Calculated properties

cubic Cs₂I₆Pd in Fm3̄m | GGA-PBEsol | atomic volume: 38.8 A^3/atom
hexagonal molybdenum phosphide in P6̄m2, -1.6% isotropic strain within the (0001) plane | GGA-PBE | atomic volume: 14.2 A^3/atom; vs measured: unstrained MoP (P-6m2): volume 14.35 Å³/atom (diffraction)
orthorhombic CrSi₄W in Cmmm, -0.8% isotropic strain within the (001) plane | PET-OMAD-S (machine-learned potential) | atomic volume: 12.4 A^3/atom
tetragonal Br₄CsI₂NaPd in I4̄m2 | r2SCAN+D3(BJ)-ATM | atomic volume: 33.9 A^3/atom
monoclinic AlAsIn₃Sb₃ in Pm | PBE+D3(BJ) | atomic volume: 31.7 A^3/atom
ScAlSb2 in R3m | PET-OMat-S (machine-learned potential) | atomic volume: 33.1 A^3/atom
AgCu2Al6 in P2/m | GGA-PBEsol | atomic volume: 17.0 A^3/atom
hexagonal boron nitride in P6̄m2, under uniaxial strain of -0.5% in the [112̄0] direction | rev-vdW-DF2 | atomic volume: 8.8 A^3/atom; vs measured: unstrained BN (F-43m): volume 5.91 Å³/atom (diffraction)